Computed values

[DFT (PBE)] Cu2NiSn (space group Cmcm), (001) surface, 4.3 Å film: mean NN distance = 2.541 Å, distance between the top and bottom atomic planes of the slab = 2.736 Å, min. internuclear distance = 2.508 Å
[DFT (PBEsol)] Hf2N2O (space group C2/m), (100) surface, 17.8 Å film: calculated minimum direct band gap = 2.016 eV
[WC] Fe, (111)-cut slab, approximately 8 Å thick, with Co on the outermost Fe sites: magnetic moment = 1.33 Bohr magnetons per atom
[DFT-LDA] ordered InSe0.5S0.5 (space group P-3m1, trigonal) (remark: without LO-TO splitting): ω_max(Γ) = 284 cm^-1
[r2SCAN+rVV10] PbCdTe2 (space group R-3m): formation energy per atom = -0.44 eV per atom
[r2SCAN meta-GGA] PdNi5(100) surface (space group C2/m, monoclinic), d_slab = 3.8 Å: WF = 4.22 eV
[r2SCAN meta-GGA] hexagonal Laves phase TaCr2: density of states within about 0.4 eV of the Fermi energy = 0.832 states/eV per atom
[SevenNet-0 (machine-learned potential)] NbWS4 (space group Cm, monoclinic), free-standing 2D crystal, number of layers: 1 (remark: doubtful: it includes the strain energy of another functional's geometry): formation energy per atom = -0.94 eV per atom
[WC] SiC (space group R-3m, rhombohedral), Ga(Si) center, 1-in-14 replacement (remark: doubtful: it includes the strain energy of another functional's geometry): substitutional energy = 1.40 eV
[DFT-LDA] WGeSi, (100) film, about 8 Å thick, with Ti for the outermost Ge: WF = 4.40 eV
[DFT (PBE)] Cs2PtBr6, (110)-cut slab, slab thickness of about 8 Å, indexed in the ordered cell, Br atoms nearest the surface replaced with Cl: conduction band minimum below the vacuum level = 4.63 eV
[DFT (PBEsol)] VGe3 (space group Pm-3n, cubic), neutral H(i) center, 32-atom simulation cell: maximum displacement of a host atom from its unrelaxed position = 0.208 Å
[vdW-DF2] Sc5GaN6 (space group C2/m, monoclinic) (remark: doubtful: it includes the strain energy of another functional's geometry): formation energy per atom = -1.82 eV per atom
[PBE+D3(BJ)] hexagonal LiZnSb (space group P63mc): calculated VBM–CBM gap = 0.41 eV
[PET-OMat-S (machine-learned potential)] Sn3CSi8 (space group C222, orthorhombic): incompressibility = 77 GPa
[DFT (PBE)] ordered InP0.5As0.5 (space group R3m, rhombohedral), neutral V(P) center (site 2 of 2), 32-atom simulation cell: average displacement of first-nearest-neighbor atoms away from the defect site = -0.112 Å, maximum displacement of a host atom from its unrelaxed position = 0.368 Å
[DFT (PBE)] Sn2TiO4 (space group P42/mbc, tetragonal), Bi(Ti) center, 1-in-4 replacement (remark: doubtful): total spin magnetic moment of the cell = 0.000 μB, maximum local spin moment = 0.000 μB
[DFT (PBEsol)] SrPtIn2(001) surface (space group Cmcm, orthorhombic), d_slab = 15.7 Å: γ_surf = 1.01 J/m^2
[DFT (PBEsol)] LuScTi2O7 (space group C2), V substituting for Ti, 25% V: calculated maximum gap around the Fermi energy = 2.736 eV, calculated gap between the highest occupied and lowest unoccupied levels = 0.110 eV
[DFT (PBEsol)] GaAlPSb (space group R3m, rhombohedral), Ge(Ga) center, 1-in-7 replacement: density of states within about 0.4 eV of the Fermi energy = 0.145 states/eV per atom
[DFT (PBE)] hexagonal Na3Sb (space group P63/mmc), (0001) surface, 14.3 Å film: calculated minimum direct band gap = 0.510 eV [measured: Na3Sb (hexagonal, Na3As type, P63/mmc): band gap 1.1 eV (n-type)]
[HSE06@PBE] rocksalt NaH: calculated VBM–CBM gap = 4.87 eV
[rev-vdW-DF2] ordered MoS1.5Se0.5 (space group P21/m, monoclinic): calculated VBM–CBM gap = 0.77 eV [measured: MoS1.5Se0.5 (alloy, P63/mmc): optical gap 1.79 eV (1 layer, photoluminescence)]
[LAK] ordered Sn0.5Si0.5O2(010) surface (space group Cmmm, orthorhombic), d_slab = 16.1 Å: conduction band minimum below the vacuum level = 5.09 eV